First-principles data

compound, space group, system, functional, remark, result
RhNdCl, R-3m, -, rev-vdW-DF2, -, average volume per atom 25.1 Å3/atom
Na3PdAs3, C2/m, -, DFT (r2SCAN), -, bulk modulus B0 45 GPa
Ag₂BaO₂, I4₁/amd, -, hybrid DFT (HSE06), -, net magnetic moment μ 0.00 μ_B/atom
magnesium metaborate (MgB₂O₄), Pbcn, -, DFT (r2SCAN), -, net magnetic moment μ 0.00 μ_B/atom
Mo₂Ta₂C₃, C2/m, -, DFT-PBEsol, -, average volume per atom 11.7 Å3/atom
Y6MgSi2S14, P3, -, DFT (r2SCAN), -, shear modulus of elasticity 37 GPa; E 95 GPa
RhNi₄Nb, F-43m, -, DFT (r2SCAN), -, ΔHf -0.26 eV/atom
Zr₁₅ThO₃₂, P1, -, PBE0, -, net magnetic moment μ 0.00 μ_B/atom
Sc₁₀As₃Se₃, P-62m, -, DFT (r2SCAN), -, ΔHf -1.22 eV/atom
MgY₂Ge₂, P4/mbm, (310)-oriented surface, DFT (r2SCAN), -, work function Φ 3.61 eV
HgCu₂GeSeS₃, Cm, -, an optimally tuned hybrid (PBE-based), -, short-range HFX fraction αSR (tuned) 26.2 %; mean-square spread of the Wannier orbital chosen for optimal tuning 0.69 Å²
SnCsTeSe₂, P-1, "neutral selenium vacancy, at the Se-rich extreme", r²SCAN+rVV10, -, E_f 0.96 eV
SrPb2Cl6, Pnma, -, DFT (r2SCAN), -, ΔHf -1.88 eV/atom
Cd4Te2SeS, I-4, -, r²SCAN+rVV10, -, ρ_calc 5.57 g/cm3; energy relative to competing phases 14 meV per atom; atomisation energy per atom 2.64 eV/atom
TaHoN₂, P6₃/mmc, -, DFT (r2SCAN), -, shear modulus of elasticity 182 GPa; E 446 GPa
WScSi, Pnma, -, r²SCAN+rVV10, -, shear modulus of elasticity 103 GPa; E 257 GPa
Ga₇Pd₄La₃, C2/m, (20-1)-oriented surface, r²SCAN+rVV10, -, surface energy γ 1.27 J/m2
VCaO₂, R-3m, (10-14)-oriented surface, r²SCAN+U, -, surface energy γ 1.02 J/m2
Ga₂Zn₂O₅, R3m, -, DFT (r2SCAN), -, average volume per atom 10.9 Å3/atom
Sb4O(NO3)(PO4)3, Cm, (111) surface, r²SCAN+rVV10, -, surface energy γ 0.50 J/m2
TiPd3In, P4/mmm, (110) surface, DFT (r2SCAN), "on (110), with the saddle 1.03 eV below the gas", energy barrier for dissociating gaseous H₂O on the surface (r²SCAN) 0.00 eV
Cu₄Zr₃Si₂, P-62m, (11-21)-oriented surface, RPBE, -, H adsorption energy (RPBE) -0.83 eV
Gd₄SiI₅, C2/m, -, DFT (r2SCAN), -, bulk modulus B0 25 GPa
Ca3PI3, I4132, -, "an estimate of Ce³⁺'s light (PBEsol ΔSCF and a learned potential's force constants, scaled to measurement)", -, estimated Ce³⁺ 5d→4f emission energy 2.41 eV